Q: What does DFT-PBEsol give for tetragonal Th2N2Se (I4/mmm) (remark: without LO-TO splitting)?
A: The highest optical phonon frequency at Γ is 569 cm-1.

Task: estimate the PET-OMat-S (machine-learned potential) result for monoclinic Mn3PtCu2Al6 (P2/m) (under 4.5 GPa pressure).
Answer: V/N 13.1 Å^3/atom

When MnP (Pnma) is measured, the volume is 12.34 Å³/atom (diffraction).
Task: estimate the DFT-PBEsol result for hexagonal manganese monophosphide (P63/mmc) (remark: not the ground state; doubtful: it relaxed to a cell whose proportions differ from the given one's by over 8%).
Answer: V/N 12.1 Å^3/atom

Task: estimate the DFT-PBEsol result for tetragonal LaB12Sn (P4/mmm).
Answer: V/N 10.2 Å^3/atom

Task: estimate the DFT (r2SCAN) result for trigonal Y2NAs (P3m1).
Answer: hole effective mass mh* harmonically averaged over directions 1.369 m_0

Q: What does DFT-PBEsol give for rhombohedral ordered InP0.6As0.4 (R3m)?
A: The mass density is 5.116 g/cm³, the average nearest-neighbor distance is 2.568 Å, the lattice parameter a is 4.218 Å, the c-axis length is 51.63 Å and the ⟨dNN⟩ (In site, 4-fold coordination) is 2.583 Å.

Q: What does DFT (r2SCAN) give for orthorhombic BaSrCoNiO5 (Pmmm) (under 8 GPa pressure)?
A: The net spin moment is 0.49 μB per atom.

Task: estimate the DFT (r2SCAN) result for rhombohedral ordered Mg0.5Cd0.5Se (R3m) ((10-10) in-plane biaxial strain of -0.5%) (remark: without LO-TO splitting).
Answer: highest optical phonon frequency at Γ 283 cm-1

Q: What does DFT-PBE give for ZnLa4HgSe8 (I-4) (-1% biaxial strain in the (001) plane)?
A: The hole effective mass mh* harmonically averaged over directions is 0.760 m_0, the E(ε) − E(0) is 1.315 meV atom⁻¹ and the mean in-plane stress (negative in compression) is -0.619 GPa.

Task: estimate the PW91 result for delafossite PdCoO2 (R-3m) (-1% uniaxial strain along [11-20]).
Answer: average vF 4.576 10⁵ m/s

Task: estimate the DFT-PBEsol result for tetragonal HgZnSiSe2S2 (P-4).
Answer: V/N 22.8 Å^3/atom

Task: estimate the PBE+D3(BJ) result for cassiterite (stannic oxide) ((001) in-plane biaxial strain of -1%).
Answer: minimum optical phonon frequency ω_min at the Γ point (imaginary modes negative) 68.06 cm-1